DFT results

With DFT-r2SCAN, we obtain for tetragonal InAl2N3 (indium aluminum nitride) in #119 a unit-cell edge length a of 3.227 Å, a c lattice constant of 13.78 Å, a D_calc of 4.878 g cm⁻³, a ⟨d_NN⟩ of 1.945 Å, a shortest Al–neighbor distance in the first coordination shell of 1.905 Å and a distance from Al to its farthest first-shell neighbor of 1.917 Å.

With DFT (LDA), we obtain for monoclinic CdHg2STe3Zn in #8 a theoretical VBM–CBM gap of 0.00 eV.

With DFT-PBEsol, we obtain for tetragonal Ti-Ir compound TiIr in #123 an electronic DOS in a window of about ±0.2 eV centered on the Fermi energy of 0.971 states/eV per atom, an average v_F of 4.332 10⁵ m/s, a Hill shear modulus of 90.22 GPa, a Young's modulus E in the Hill approximation of 241.6 GPa, a stiffness matrix element C11 of 411.7 GPa and a stiffness matrix element C12 of 153.8 GPa.

Calculations on tetragonal Mg4LaSi3 (magnesium lanthanum silicide) in #123 (on the lattice of Mg4LaGa3) with DFT-r2SCAN yield a basal-plane ρ_e-ph at 300 K of 58.10 μΩ-cm, a phonon resistivity ρ_ph parallel to c at T = 300 K of 26.73 μΩ-cm, an electron-phonon coupling parameter of 0.326 and an electron mean free path (EMFP) at 300 K of 7.609 nm.

With DFT-r2SCAN, we obtain for SrZnO2 in R-3m (-2% biaxial strain in the (10-10) plane) a unit-cell edge length a of 3.855 Å, a c lattice constant of 17.53 Å, a D_calc of 4.177 g cm⁻³, a ⟨d_NN⟩ of 1.922 Å, a shortest Sr–neighbor distance in the first coordination shell of 2.493 Å and a distance from Sr to its farthest first-shell neighbor of 2.526 Å.

With DFT-PBEsol, we obtain for tetragonal Y-Ti-Ru compound Y3TiRu4 in #123 (remark: doubtful) an electronic DOS in a window of about ±0.2 eV centered on the Fermi energy of 0.716 states/eV per atom.

Calculations on Sr2SnO4 in Cmce (-3% biaxial strain in the (100) plane) with mBEEF yield a strain energy E_s of 22.81 meV per atom and an average in-plane normal stress (+ tensile, − compressive) of -8.256 GPa.

Calculations on tetragonal GaAl2N3 (gallium aluminum nitride) in #119 (-2% biaxial strain in the (001) plane) with PET-OMat-S+D3(BJ) (machine-learned potential) yield a strain energy E_s of 7.970 meV per atom and an average in-plane normal stress (+ tensile, − compressive) of -6.068 GPa.

With DFT (LDA), we obtain for CsCl-type CoSi in Pm-3m (+1% uniaxial strain along [001]) (remark: without LO-TO splitting) a highest Γ-point phonon frequency of 288 cm⁻¹. Experiment gives unstrained CoSi (P213) a highest zone-centre phonon of 420 cm⁻¹ (single crystal, infrared reflectivity).

With PET-MAD-S 1.6 (machine-learned potential), we obtain for rhombohedral ScY2AlN4 (scandium yttrium aluminum nitride) in #166 a volume of 12.2 A^3/atom.

With DFT-HSE06, we obtain for tetragonal Mg-V-Ru compound MgVRu2 in #123 an electronic DOS in a window of about ±0.2 eV centered on the Fermi energy of 0.467 states/eV per atom and an average v_F of 5.065 10⁵ m/s.

With DFT-HSE06, we obtain for Sr2HfO3F2 in P4/nmm a theoretical minimum direct energy gap of 5.715 eV.

Calculations on InGa3P2Sb2 in P3m1 (+1.5% biaxial strain in the (0001) plane) with PET-OMat-S (machine-learned potential) yield a strain energy E_s of 4.333 meV per atom and an average in-plane normal stress (+ tensile, − compressive) of 1.689 GPa.

Calculations on trigonal S3Se7SnW4 in #156 with rVV10 yield a softest optical mode frequency at q = 0 (negative if unstable) of 12.74 cm⁻¹.

Calculations on tetragonal S8Si2TaY in #119 with MACE-MPA-0 (machine-learned potential) yield a stiffness matrix element C44 of 38.03 GPa, a ν (Hill average) of 0.325, a polycrystalline longitudinal sound velocity of 5.443 km/s, a polycrystalline shear wave velocity of 2.772 km/s and a θ_D from elastic constants of 330.5 K.

Calculations on tetragonal RhNiSi2 (rhodium nickel silicide) in #99 with DFT-r2SCAN yield a ρλ figure of merit for basal-plane transport of 14.19 10⁻¹⁶ Ω m² and a product of resistivity and electron mean free path along the c direction of 12.41 10⁻¹⁶ Ω m².

With BLYP, we obtain for HfSiC2 in P3m1 (-1% uniaxial strain along [0001]) a theoretical VBM–CBM gap of 1.46 eV.

With DFT-PBEsol, we obtain for orthorhombic Cd3MgS3Te in #31 a θ_D from elastic constants of 208.7 K.

Calculations on orthorhombic Ge2N2O in #44 with DFT-PBEsol yield a volume of 13.8 A^3/atom. As measured, Ge2N2O (Cmc21) has a volume of 13.68 Å³/atom (diffraction).

Calculations on trigonal HfSSe3Sn in #156 with optB88-vdW yield a volume of 25.7 A^3/atom.

With DFT-r2SCAN, we obtain for trigonal HgSSe2Zn2 in #156 a unit-cell edge length a of 4.035 Å, a c lattice constant of 10.08 Å, a D_calc of 6.091 g cm⁻³ and a ⟨d_NN⟩ of 2.434 Å.

Calculations on rhombohedral BiO6SbSr2 in #148 (at 8 GPa) with r2SCAN+SOC yield a volume of 14.0 A^3/atom.

With DFT-r2SCAN, we obtain for monoclinic BBiS4Sr in #12 (+1.2% biaxial strain in the (100) plane) a softest optical mode frequency at q = 0 (negative if unstable) of -25.90 cm⁻¹, an average high-frequency dielectric constant of 6.019 and a long-wavelength refractive index n_∞ averaged over polarisation directions of 2.453.

With DFT-r2SCAN, we obtain for ZrGeSb in P4/nmm (+2% uniaxial strain along [001], other dimensions held) an electronic DOS in a window of about ±0.2 eV centered on the Fermi energy of 0.327 states/eV per atom, a strain energy E_s of 5.547 meV per atom and a longitudinal stress in uniaxial tension (+) or compression (−) of 4.023 GPa.